Calculated properties

formula  space group  case  functional  remark  result  expt.
TaNbN2  Amm2  (100) surface, 7.4 Å film  SCAN  -  work function 4.42 eV  -
ordered Hf0.5Ti0.5Si  No. 31  (100) face, 5.5 Å thick film  rSCAN  -  density of states within about 0.2 eV of the Fermi level 0.454 states/eV per atom  -
N2 V1 W1  No. 187  (11-20) face, 4.2 Å thick film  PET-MAD-S 1.6 (machine-learned potential)  -  surface energy 3.03 J/m²  -
Cd1 Mg1 S4 Se2 Zn4  No. 21  -  GLLB-SC  -  hole mass (harmonic mean over directions) 0.432 m_e  -
HgTe  -  (110) film, about 7 Å thick, with S for the outermost Te  LDA  -  calculated smallest direct gap 0.333 eV  -
ordered Hf0.5Ti0.5Ge0.5Si1.5  No. 5  (100) face, 4.3 Å thick film  PBE  -  density of states within about 0.2 eV of the Fermi level 0.612 states/eV per atom  -
rocksalt InP  -  (110) face, 7.8 Å thick film  rev-vdW-DF2  -  work function 5.08 eV  InP (F-43m): work function 4.65 eV ((110) face)
C2 Hf1 Sn1  No. 8  -  PBE  -  energy of formation 0.23 eV per atom  -
Al1 Ga1 N1 P1  No. 160  (11-20) face, 5.3 Å thick film  PBE  -  ionization potential 5.27 eV  -
Mo1 Se1 Te1  No. 6  bromine at the selenium position (Br_Se) (site 1 of 4), on 1 of 8 sublattice sites  LDA  doubtful: it includes the strain energy of another functional's geometry  substitution energy -0.48 eV  -
HfSnSe2Te2  -  sheet  PBEsol  -  density of states within about 0.4 eV of the Fermi level 0.264 states/eV per atom  -
Mo2S3Se  P3m1  Cr substituting for Mo (next to 3 S and 3 Se), 12.5% Cr  rev-vdW-DF2  doubtful  lattice constant a 3.187 Å; lattice constant c 12.47 Å; mean distance from the doped site to its 6 nearest neighbours 2.390 Å; change in volume per atom -1.105 %  -
Al2 Mn1 Ni1  No. 123  (110) face, 5.9 Å thick film  PBE  -  net moment 0.61 μB per atom  -
Ag1 Cd1 In1  No. 69  (110) face, 7.0 Å thick film  LDA  -  mean distance to the nearest neighbour 2.795 Å; distance between the film's outermost nuclei 5.679 Å; shortest distance between two atoms 2.705 Å  -
rutile-type SiO2  -  fluorine at the oxygen position (F_O), on 1 of 16 sublattice sites  PBEsol  -  lattice constant a 4.258 Å; lattice constant c 2.722 Å; mean distance from the doped site to its 3 nearest neighbours 1.969 Å; change in volume per atom 4.512 %  -
LuGaO3  C2/m  -  r²SCAN  -  energy of formation -2.97 eV per atom  -
ordered MoS1.25Se0.75  No. 156  antimony at the sulfur position (Sb_S) (site 5 of 5), on 1 of 15 sublattice sites  MACE-MPA-0+D3(BJ) (machine-learned potential)  -  substitution energy 2.12 eV  -
Cd2HgSeTe2  Imm2  -  Stillinger-Weber (force field)  -  bulk modulus 46 GPa  -
MgZnSe2  P3m1  -  PBE  -  calculated smallest direct gap 1.555 eV  -
orthorhombic PbO  -  nanosheet, 1-layer slab  r2SCAN+D3(BJ)  -  energy of formation -1.22 eV per atom  -
ordered In0.25Ga0.25Al0.5N  No. 111  -  HSE06  -  calculated widest gap near the Fermi level 3.131 eV; calculated gap between filled and empty levels 3.131 eV  -
F4 Li2 Mn1  No. 65  neutral manganese-site vacancy (V_Mn), 28-atom simulation cell  PBEsol  -  net spin moment of the cell 13 μB; largest spin moment on one atom 4.134 μB  -
face-centered cubic Co  -  (110) face, 6.2 Å thick film  PBE  -  density of states within about 0.2 eV of the Fermi level 1.236 states/eV per atom; spin polarisation near the Fermi level -75.19 %; largest spin moment on one atom 1.836 μB  -
F2 H2 K2 Mg1  No. 139  (001) face, 19.9 Å thick film  HSE06@PBE  -  calculated band gap 4.45 eV  -
As1 Sb1  No. 160  -  SCAN  doubtful: the cell and its end members may not have kept one structure  energy of mixing from Sb and As in the R-3m structure 6.532 meV/atom  -
As2 Co1 Ni1  No. 58  (001) face, 7.2 Å thick film  PBEsol  -  work function 5.04 eV  -
orthorhombic PdS2  -  (010) face, 5.6 Å thick film  PBE  -  ionization potential 5.50 eV  -
Mo1 Si6 Ti1 Zr1  No. 3  hafnium at the zirconium position (Hf_Zr), on 1 of 4 sublattice sites  PBE  doubtful: it includes the strain energy of another functional's geometry  substitution energy -0.06 eV  -
Ga1 N3 Sc2  No. 164  (10-10) face, 5.5 Å thick film  PET-OMAD-S (machine-learned potential)  -  surface energy 2.12 J/m²  -
As1 In3 P1 Sb1  No. 156  (11-20) face, 6.5 Å thick film  PBEsol  -  surface energy 0.53 J/m²  -
hexagonal La2O2S  -  (11-20) face, 8.1 Å thick film  PBE0@PBE  -  ionization potential 5.32 eV  -
SnPtS4  P2/m  neutral S vacancy (next to 2 Pt and 1 Sn), under -2.25% of biaxial strain in the (001) plane ({10-10} on the underlying hexagonal axes), 24-atom cell  rev-vdW-DF2  -  calculated widest gap near the Fermi level 0.316 eV; calculated gap between filled and empty levels 0.316 eV  -